| Crystal | Space group | System | Theory | Computed smallest direct gap [eV] | measured |
|---|---|---|---|---|---|
| Al2B4N5P | P3m1 | - | PBE0 | 1.699 | - |
| TiHf₂S₆ | - | freestanding sheet | LDA | 0.451 | - |
| InB3Al2N6 | P3m1 | - | SCAN | 0.926 | - |
| Ba₂S₃ | I4₁md | uniaxially strained by +3% along [001] | HSE06@PBE | 2.568 | - |
| ordered Ga₀.₂₅In₀.₇₅N | P3m1 | - | HSE06 | 0.998 | - |
| cubic InP | F4̄3m | - | GW (G0W0 from LDA) | 1.239 | band gap 1.35 eV (300 K) |
| antifluorite Mg₂Si | - | - | GW (G0W0 from PBE) | 2.345 | smallest direct gap 2.1 eV (fluorite, Γ15 to Γ1 transition, from optical spectra) |
| T-phase NbAgO₃ | - | (001) in-plane biaxial strain of +2% | LDA | 0.837 | unstrained NbAgO3 (Pbcm): band gap 2.8 eV (polycrystal, UV-vis absorption) |
| BaAl2ZrO6 | R32 | at 1.5 GPa | GLLB-SC | 5.718 | - |
| Mo₂WS₆ | Cm | uniaxially strained by +0.75% along [010] | LDA | 1.158 | - |
| GeSi7 | P-43m | - | PBEsol | 0.281 | - |
| TiC | P63mc | - | r2SCAN | 0.652 | - |